CsFeOSe (Ima2) | HSE | theoretical electronic band gap 2.75 eV
TaHgI2Br5 (P1) | r2SCAN+D4 | net magnetic moment μ 0.00 μB/atom
Be2I3Br (P21) | HSE | theoretical minimum direct band gap 5.24 eV
Co3Fe3O6(BO3)2 (P21/m) | r²SCAN | crystallographic density D_x 4.58 g cm⁻³ | decomposition energy (negative if stable) 66 meV atom⁻¹ | cohesive energy E_c 5.43 eV/atom
SeOBrCl (P-1) | HSE | theoretical minimum direct band gap 3.56 eV
PbSm3C (Pm-3m), U: 8, valence: 3 | r2SCAN+U, with Sm³⁺ and U = 8 eV | position of the highest occupied 4f level (r2SCAN+U) -7.8 eV | position of the lowest unoccupied 4f level (r2SCAN+U) 1.3 eV
FeLiSe2 (Pna21) | HSE | E_form -0.85 eV/atom
Li3BiSeI4 (P-3m1) | r2SCAN+D4 | net magnetic moment μ 0.00 μB/atom
half-Heusler LiMgP (F-43m) | GGA-PBE | crystallographic density D_x 1.90 g cm⁻³ | decomposition energy (negative if stable) -82 meV atom⁻¹ | cohesive energy E_c 2.98 eV/atom
Zn2AuAg (Fm-3m) | r²SCAN | V/N 15.5 Å3/atom [expt.: volume 15.60 Å³/atom (diffraction)]
K2Ag2F9 (C2/m) | r²SCAN | crystallographic density D_x 3.79 g cm⁻³ | decomposition energy (negative if stable) 67 meV atom⁻¹ | cohesive energy E_c 2.91 eV/atom
Fe5Li2F12 (C2/m) | GGA-PBE | net magnetic moment μ 0.63 μB/atom
Ir3Pa3Sb4 (I-43d) | r2SCAN+rVV10 | E_form -0.89 eV/atom
Cu2Fe2S3 (Cmcm) | r2SCAN+rVV10 | crystallographic density D_x 4.13 g cm⁻³ | cohesive energy E_c 4.24 eV/atom
IrRuNa2O6 (P-1) | r2SCAN+rVV10 | theoretical electronic band gap 0.45 eV
AlB2-type thorium disilicide | r²SCAN | V/N 20.4 Å3/atom [expt.: volume 20.38 Å³/atom (diffraction)]